First-principles data

We ran DFT (PBE) on SnGeO4 [No. 65] (uniaxial [001] strain of +3%) (remark: without LO-TO splitting) and found that its highest optical phonon frequency at Γ is 726 1/cm.
When CdZn3O4 [P3m1] (+1.5% uniaxial strain along [0001]) is calculated with DFT (PBEsol) (remark: without LO-TO splitting), the highest optical phonon frequency at Γ is 560 1/cm.
We ran PET-MAD-S 1.6 (machine-learned potential) on VTi3C2N2 [No. 8] (remark: without LO-TO splitting) and found that its highest optical phonon frequency at Γ is 685 1/cm.
When Ga4PAsSb2 [No. 82] is calculated with DFT-LDA (remark: without LO-TO splitting), the highest optical phonon frequency at Γ is 348 1/cm.
We ran PET-MAD-S 1.6 (machine-learned potential) on HgTe [P3221] (+0.75% biaxial strain in the (0001) plane) (remark: without LO-TO splitting) and found that its highest optical phonon frequency at Γ is 181 1/cm. In experiments on HgTe (zinc blende, F-43m), the highest zone-centre phonon is 116 cm⁻¹ (film, 1.5 K, resonant Raman scattering).
We ran MACE-MPA-0 (machine-learned potential) on barium strontium tin oxide (BaSr2Sn3O9) [No. 65] (remark: without LO-TO splitting) and found that its highest optical phonon frequency at Γ is 723 1/cm.
We ran PET-MAD-S 1.6 (machine-learned potential) on Sn6GeC9 [No. 160] (remark: without LO-TO splitting) and found that its highest optical phonon frequency at Γ is 1205 1/cm.
We ran PBEsol+D3(BJ) on lithium sulphide (Li2S) [No. 225] (remark: without LO-TO splitting) and found that its highest optical phonon frequency at Γ is 433 1/cm. In experiments on it, the highest zone-centre phonon is 373 cm⁻¹ (powder, Raman spectroscopy).